First-principles data

With DFT (PBE), we obtain for GeSi3 in Cmcm a lattice constant a of 7.829 Å, a lattice constant b of 11.07 Å, a lattice constant c of 3.912 Å, a density of 3.074 g/cm³, a mean distance to the nearest neighbour of 2.387 Å and a mean distance from Ge to its 4 nearest neighbours of 2.423 Å. With r2SCAN meta-GGA, we obtain for a substitutional Hf impurity at the Ti site (site 3 of 3) in Ti5NbRu6 in I4/mmm, tetragonal (20% Hf doping) a lattice constant a of 4.401 Å, a lattice constant c of 18.67 Å, a mean distance from the doped site to its 8 nearest neighbours of 2.734 Å and a change in volume per atom of 2.574 %. In experiments on Mg2Ge (Fm-3m), a = 6.38 Å (300 K) and the density is 3.091 g/cm³ (CaF2 type, X-ray). Calculations on antifluorite Mg2Ge in Fm-3m with r2SCAN meta-GGA yield a lattice constant a of 6.355 Å, a density of 3.138 g/cm³, a mean distance to the nearest neighbour of 2.752 Å and a shortest distance between two atoms of 2.752 Å. Experimentally, Li (Fm-3m) has a = 4.41 Å (fcc (A1), 79 K, formed by deformation at 80 K) and a density of 0.5445 g/cm³ (ccp, 78 K). With DFT (PBEsol), we obtain for fcc Li a lattice constant a of 4.334 Å, a density of 0.566 g/cm³, a mean distance to the nearest neighbour of 3.065 Å and a shortest distance between two atoms of 3.065 Å. Calculations on Cd2SnGeO6 in R3, rhombohedral with r2SCAN meta-GGA yield a lattice constant a of 5.405 Å and a lattice constant c of 13.38 Å. With DFT (PBEsol), we obtain for layered LiTiO2 a lattice constant a of 2.876 Å and a lattice constant c of 14.81 Å. With r2SCAN meta-GGA, we obtain for Pb3SnS4 in P4/mmm, tetragonal a lattice constant a of 4.197 Å and a lattice constant c of 11.90 Å. As measured, SnO2 (P42/mnm) has a = 4.737, c = 3.186 Å (rutile, low temperature) and a density of 7 g/cm³ (tetragonal). With DFT (PBE), we obtain for cassiterite (SnO2) a lattice constant a of 4.816 Å, a lattice constant c of 3.230 Å, a density of 6.681 g/cm³, a mean distance to the nearest neighbour of 2.084 Å and a shortest distance between two atoms of 2.084 Å. With DFT (PBE), we obtain for a substitutional Ga impurity at the Be site in Be4TeO7 in F-43m, cubic (1 out of 16) a lattice constant a of 7.755 Å, a mean distance from the doped site to its 4 nearest neighbours of 1.821 Å and a change in volume per atom of 3.790 %. Experiment gives LaNbO4 (C2/c) a = 5.558, b = 11.529, c = 5.201 Å (monoclinic fergusonite, 300 K, I2/a setting, powder XRD, on the paper's own axes). Calculations on fergusonite LaNbO4 in C2/c, monoclinic with DFT (PBEsol) yield a lattice constant a of 7.249 Å, a lattice constant b of 11.43 Å and a lattice constant c of 5.158 Å. When SrNbO3 (Pm-3m) is measured, a = 4.023 Å (cubic perovskite). Calculations on cubic SrNbO3 with r2SCAN meta-GGA yield a lattice constant a of 4.037 Å, a density of 5.767 g/cm³, a mean distance to the nearest neighbour of 2.186 Å and a mean distance from Sr to its 12 nearest neighbours of 2.855 Å. Calculations on Zn substituting for Ga in A15 Mo3Ga in Pm-3n (12.5% Zn) with r2SCAN meta-GGA yield a lattice constant a of 4.943 Å, a mean distance from the doped site to its 12 nearest neighbours of 2.759 Å and a change in volume per atom of 0.048 %. With DFT (PBEsol), we obtain for a substitutional Sr impurity at the Ca site in CaN2 in I4/mmm, tetragonal (1 out of 8) a lattice constant a of 3.580 Å, a lattice constant c of 5.956 Å, a mean distance from the doped site to its 10 nearest neighbours of 2.614 Å and a change in volume per atom of 2.523 %. With PBE+D3(BJ), we obtain for Be2PI in R3m, rhombohedral a lattice constant a of 3.699 Å, a lattice constant c of 19.91 Å, a density of 3.716 g/cm³, a mean distance to the nearest neighbour of 2.174 Å and a mean spacing of the layers of 6.635 Å. Calculations on Mg5ZnO6 in C2/m, monoclinic with r2SCAN meta-GGA yield a lattice constant a of 15.46 Å, a lattice constant b of 2.977 Å, a lattice constant c of 5.154 Å and a β of the conventional cell of 109.5 °. Calculations on Bi2InSbTe6 in Cm, monoclinic with PBE+D3(BJ) yield a lattice constant a of 20.11 Å, a lattice constant b of 4.337 Å, a lattice constant c of 7.480 Å, a density of 7.290 g/cm³, a mean distance to the nearest neighbour of 3.015 Å and a β of the conventional cell of 97.32 °. With r2SCAN meta-GGA, we obtain for a substitutional Mg impurity at the Si site (site 2 of 3) in ordered Si0.5Sn0.5 in Imm2, orthorhombic (1 out of 15) a lattice constant a of 4.269 Å, a lattice constant b of 4.278 Å, a lattice constant c of 18.06 Å, a mean distance from the doped site to its 4 nearest neighbours of 2.724 Å and a change in volume per atom of 1.598 %. Calculations on ordered Mg0.25Zn0.75O in Cm, monoclinic (with -2.4% equibiaxial strain applied parallel to (11-20)) with DFT (PBEsol) yield a lattice constant a of 5.488 Å, a lattice constant b of 3.338 Å and a lattice constant c of 10.10 Å. With PBE+D3(BJ), we obtain for ZrTiSe2Te2 in Pm a lattice constant a of 6.251 Å, a lattice constant b of 3.676 Å, a lattice constant c of 6.407 Å, a density of 6.229 g/cm³, a mean distance to the nearest neighbour of 2.648 Å and a β of the conventional cell of 90.25 °. With DFT (PBEsol), we obtain for a substitutional O impurity at the N site in WN in P63mc, hexagonal (1 out of 18) a lattice constant a of 2.879 Å, a lattice constant c of 6.454 Å, a mean distance from the doped site to its 4 nearest neighbours of 2.107 Å and a change in volume per atom of -0.078 %. Measurements on HgS (F-43m) find a = 5.84 Å (β, zincblende, 298 K) and a density of 7.712 g/cm³ (sphalerite, 298 K, X-ray density). With DFT-LDA, we obtain for beta-HgS in F-43m, cubic a lattice constant a of 5.836 Å, a density of 7.774 g/cm³, a mean distance to the nearest neighbour of 2.527 Å and a mean distance from S to its 4 nearest neighbours of 2.527 Å. With DFT (PBEsol), we obtain for a substitutional Nb impurity at the Ti site in La2Ti2O7 pyrochlore (1 out of 8) a lattice constant a of 10.41 Å, a mean distance from the doped site to its 6 nearest neighbours of 1.999 Å and a change in volume per atom of 1.027 %. Calculations on WMoSe2Te2 in Pm, monoclinic with PBE+D3(BJ) yield a lattice constant a of 6.108 Å, a lattice constant b of 3.361 Å, a lattice constant c of 13.33 Å and a β of the conventional cell of 96.00 °. With DFT (PBE), we obtain for ordered Mg0.5Cd0.5Te in R3m, rhombohedral a lattice constant a of 4.636 Å, a lattice constant c of 22.63 Å, a density of 4.635 g/cm³, a mean distance to the nearest neighbour of 2.827 Å and a shortest distance between two atoms of 2.818 Å. With DFT (PBE), we obtain for Hf substituting for Ti (6-fold site) in BaSrTi2O6 in P4mm (1 in 6) a lattice constant a of 4.008 Å, a lattice constant c of 8.165 Å, a mean distance from the doped site to its 6 nearest neighbours of 2.084 Å and a change in volume per atom of 2.008 %. Calculations on Ge2Si in C2/m with r2SCAN meta-GGA yield a lattice constant a of 20.51 Å, a lattice constant b of 3.954 Å, a lattice constant c of 6.836 Å and a β of the conventional cell of 109.4 °. With DFT (PBEsol), we obtain for a substitutional P impurity at the B site in AlB2-type VB2 in P6/mmm, hexagonal (1 out of 16) a lattice constant a of 3.025 Å, a lattice constant c of 3.019 Å, a mean distance from the doped site to its 3 nearest neighbours of 1.862 Å and a change in volume per atom of 4.032 %. With PBE+D3(BJ), we obtain for Sn4S5Se3 in P3m1 a lattice constant a of 7.463 Å, a lattice constant c of 5.890 Å, a density of 5.097 g/cm³, a mean distance to the nearest neighbour of 2.623 Å and a mean spacing of the layers of 5.890 Å. With DFT (PBE), we obtain for Na in Pm-3n, cubic (remark: doubtful) a lattice constant a of 6.690 Å, a mean distance to the nearest neighbour of 3.444 Å and a shortest distance between two atoms of 3.345 Å. With DFT (PBEsol), we obtain for LiAg2Ga in Fm-3m, cubic a lattice constant a of 6.251 Å, a density of 7.952 g/cm³, a mean distance to the nearest neighbour of 2.707 Å and a mean distance from Ga to its 8 nearest neighbours of 2.707 Å. With DFT-LDA, we obtain for a substitutional Sb impurity at the P site (next to 3 Mn and 6 Ni) in MnNiP in P-62m, hexagonal (1 out of 9) a lattice constant a of 5.780 Å, a lattice constant c of 3.446 Å, a mean distance from the doped site to its 9 nearest neighbours of 2.426 Å and a change in volume per atom of 4.266 %. With DFT (PBE), we obtain for a substitutional In impurity at the Al site in ZnAl in R-3m, rhombohedral (1 out of 16) a lattice constant a of 2.908 Å, a lattice constant c of 13.33 Å, a mean distance from the doped site to its 12 nearest neighbours of 2.933 Å and a change in volume per atom of 2.349 %.